Simulation summary

rVV10 predicts that HfSHCl [No. 160] has a hole mass (harmonic mean over directions) of 0.897 m_e, a shear modulus (Hill average) of 26.36 GPa, a Young's modulus (Hill average) of 66.69 GPa, an elastic constant C11 of 168.6 GPa and an elastic constant C12 of 49.93 GPa. HSE06+D3(BJ) gives C6H16Al2Cl4N2 [No. 2] a calculated smallest direct gap of 7.228 eV and a hole mass (harmonic mean over directions) of 2.804 m_e. DFT-r2SCAN gives K3TaSeTe3 [No. 160] (-1% uniaxial strain along [0001]) a volume of 38.0 Å³/atom. DFT (LDA) gives MnFePt3Ni3 [No. 12] a net moment of 1.16 μB/atom. rVV10 predicts that HgSnSeTe [No. 123] has a lowest optical phonon at the zone centre (negative if imaginary) of -48.53 cm⁻¹. DFT-PBEsol gives CuFeBr2I2 [No. 1] a transverse speed of sound in a polycrystal of 1.170 km/s and an elastic Debye temperature of 122.0 K. DFT-r2SCAN predicts that HfPdAuAl [No. 216] has an elastic constant C44 of 25.28 GPa, a Poisson's ratio (Hill average) of 0.452, a longitudinal speed of sound in a polycrystal of 3.867 km/s, a transverse speed of sound in a polycrystal of 1.140 km/s and an elastic Debye temperature of 150.5 K. vdW-DF-cx predicts that CuSO4 [C2/c] has a net moment of 0.17 μB/atom. DFT-r2SCAN gives CaSr3Pd [No. 107] a bulk modulus of 17 GPa. DFT-HSE06 predicts that RuTiTaO6 [No. 102] (-0.5% biaxial strain in the (001) plane) has a net moment of 0.11 μB/atom. DFT (LDA) predicts that WPtCu [No. 107] has a reflectance at 589 nm of 49.78 %, a refractive index at 589 nm of 3.307, an extinction coefficient at 589 nm of 2.791, a refractive index at 193 nm of 1.401 and an extinction coefficient at 193 nm of 2.426. DFT (LDA) predicts that Cs2NaVI6 [No. 164] (+3% shear strain between [1-100] and [0001]) has a net moment of 0.20 μB/atom. DFT-HSE06 gives Ti5Se6Te4 [No. 164] a calculated band gap of 0.00 eV. DFT-PBEsol predicts that CdMnOS [Pmmn] (spins up-up-down-down) has a net moment of 0.00 μB/atom. PBEsol+DMFT predicts that TaVO4 [No. 26] has a calculated band gap of 1.30 eV. DFT-HSE06 gives rhombohedral LaAlO3 a calculated band gap of 5.55 eV. Experiment gives it a band gap of 5.6 eV (single crystal, optical measurement).